DFT results

Formula  Symmetry  Case  Functional  Remark  Computed direct band gap [eV]  experimental value
β′-molybdenum trioxide  -  -  r2SCAN meta-GGA  -  1.994  MoO3 (orthorhombic alpha-MoO3, Pnma): smallest direct gap = 3.2 eV (nanostructure, diffuse reflectance spectroscopy)
GeBiSb3Te7  P3m1  -  HSE06@PBE  doubtful: the step to a band edge, which was taken from another method's bands, may not hold here  0.328  -
8H-ZnS  P63mc  at 4 GPa  HSE06@PBE  -  3.667  ZnS (8H, P63mc) at ambient pressure: band gap = 3.83 eV
rutile hafnium oxide  P42/mnm  -2% [100] uniaxial strain  HSE06 hybrid DFT  -  5.709  unstrained HfO2 (phase not stated): smallest direct gap = 5.9 eV